| formula | symmetry | system | functional | remark | result | measured |
|---|---|---|---|---|---|---|
| AgZnVS4 | I-4 | - | r²SCAN | - | elastic stiffness constant C33 59.41 GPa; elastic stiffness constant C44 16.64 GPa; ω_max(Γ) of the simulation cell 460.5 cm-1; ν (Hill average) 0.328; isotropic aggregate V_P 3.763 km s⁻¹; shear sound speed (polycrystalline) 1.905 km s⁻¹ | - |
| Nb2RuNiSn2 | I-42d, tetragonal | - | r2SCAN+rVV10 | - | volume 19 Å³ per atom | - |
| Al2AsSb | P4/nmm, tetragonal | - | HSE | doubtful | N(E) within ~0.2 eV of E_F 0.308 states/eV per atom | - |
| AsSb3STe5 | R3m, rhombohedral | - | rVV10 | doubtful: the gap is so narrow that the bands may be inverted | electron effective mass 0.38 m_0 | - |
| CoTeI | Pmmn, orthorhombic | - | rVV10 | - | B_0 33 GPa | - |
| Rb3K2AgBi2 | R-3m, rhombohedral | - | r2SCAN+SOC | doubtful: the gap is so narrow that the bands may be inverted | hole effective mass m_h* harmonically averaged over directions 0.649 m_0 | - |
| Sc2CuAgSe4 | Cm, monoclinic | under an applied pressure of 1.5 GPa | GGA-PBEsol | - | lowest ω_opt(Γ) (< 0 if imaginary) 61.12 cm-1 | - |
| NaLiZnS2 | P3m1, trigonal | - | r²SCAN | - | direction-averaged optical dielectric constant 4.345; static refractive index n(0) averaged over directions 2.084 | - |
| Ca2MgSe3 | P-3m1, trigonal | - | HSE | - | computed energy gap 3.2 eV | - |
| SrCaAg2Cu2Si4 | C222, orthorhombic | - | r²SCAN | - | crystallographic density D_x 5.319 g/cm³; ⟨d_NN⟩ 2.584 Å; lattice parameter b 10.21 Å; mean separation ⟨d⟩ between strontium and its 16 closest neighbors 3.264 Å; mean separation ⟨d⟩ between calcium and its 16 closest neighbors 3.256 Å | - |
| KInCl3 | R3, rhombohedral | biaxially strained by +0.5% in the (0001) plane | r²SCAN | - | volume 32 Å³ per atom | - |
| CdLa3O | Pm-3m | - | r²SCAN | doubtful | N(E) within ~0.2 eV of E_F 0.619 states/eV per atom | - |
| BaFe2PAs | I4mm, tetragonal | - | GGA-PBEsol | - | N(E) within ~0.2 eV of E_F 0.579 states/eV per atom; G_Hill 54.45 GPa; Hill Young's modulus E_H 136.6 GPa; elastic stiffness constant C11 184.1 GPa; elastic stiffness constant C12 61.30 GPa; elastic stiffness constant C13 65.97 GPa | - |
| Ta3Mn3Ir3Al2Tl | Imm2, orthorhombic | - | PET-OMat-S (machine-learned potential) | without LO-TO splitting | top zone-centre optical mode 315 cm-1 | - |
| ZrPtS2Se2 | C2/m | - | r²SCAN | - | hole effective mass m_h* harmonically averaged over directions 0.303 m_0 | - |
| cubic perovskite SrNbO3 | Pm-3m, cubic | - | DFT-LDA | - | volume 13 Å³ per atom | SrNbO3 (Pnma): volume = 13.07 Å³/atom (diffraction) |
| γ′-Ni3Al | Pm-3m | +2% uniaxial strain along [001] | HSE | - | volume 11 Å³ per atom | - |
| SrPdAuSiGe | C2, monoclinic | - | r2SCAN+SOC | - | volume 20 Å³ per atom | - |
| La2Al2SeS3 | Cm, monoclinic | - | HSE | - | computed energy gap 0.7 eV | - |
| Mg2Cu6B | Fm-3m, cubic | - | BEEF-vdW | - | volume 13 Å³ per atom | - |
| Ba2Zn2SiPb | P-6m2 | - | HSE | without LO-TO splitting | top zone-centre optical mode 213 cm-1 | - |
| Sr2Ir2ZnCd3 | Pm | - | MACE-MPA-0 (machine-learned potential) | - | shear sound speed (polycrystalline) 1.607 km s⁻¹; Debye temperature from elastic constants 182.7 K | - |
| Hg4S3Se | I4/mmm, tetragonal | - | mBEEF | - | heat of formation 0.1 eV atom⁻¹ | - |
| Ge2BiInTe5 | Cm | - | GGA-PBEsol | - | heat of formation -0.1 eV atom⁻¹ | - |
| Sr2TiAlO6 | Fm-3m, cubic | - | PET-OMAD-S (machine-learned potential) | - | G_Hill 91.23 GPa; Hill Young's modulus E_H 231.4 GPa; elastic stiffness constant C11 291.8 GPa; elastic stiffness constant C12 103.4 GPa; elastic stiffness constant C44 89.29 GPa; ν (Hill average) 0.268 | - |
| Cs2NaTaSe4 | I-42m, tetragonal | - | MACE-MPA-0+D3(BJ) (machine-learned potential) | - | G_Hill 8.36 GPa; Hill Young's modulus E_H 21.93 GPa; elastic stiffness constant C11 41.42 GPa; elastic stiffness constant C12 9.56 GPa; elastic stiffness constant C13 6.48 GPa; elastic stiffness constant C33 46.15 GPa | - |
| Cd2Zn3S2Se3 | Imm2, orthorhombic | [010] axis strained uniaxially by -1.5% | GGA-PBEsol | doubtful | direction-averaged optical dielectric constant 7.178; static refractive index n(0) averaged over directions 2.679 | - |
| Zn2Cd4SeTe5 | P3m1, trigonal | biaxially strained by +1.5% in the (0001) plane | GGA-PBEsol | without LO-TO splitting | top zone-centre optical mode 213 cm-1 | - |
| Zn2Sn2Se3Te | Cm, monoclinic | - | vdW-DF2 | - | electron effective mass 0.32 m_0 | - |
| MgPb3SnS5 | R3m, rhombohedral | [0001] axis strained uniaxially by -2.4% | r²SCAN | - | unit-cell parameter a 4.114 Å; c lattice constant 49.59 Å; crystallographic density D_x 6.339 g/cm³; ⟨d_NN⟩ 2.861 Å; minimum first-shell distance around Pb 2.944 Å; distance from Pb to its farthest first-shell neighbor 2.980 Å | - |
| MgCdZn2O4 | Cmmm, orthorhombic | - | GGA-PBEsol | - | heat of formation -1.6 eV atom⁻¹ | - |
| BeCdSi2As4 | I-4, tetragonal | [001] axis strained uniaxially by -0.75% | GGA-PBEsol | - | lowest ω_opt(Γ) (< 0 if imaginary) 70.24 cm-1 | - |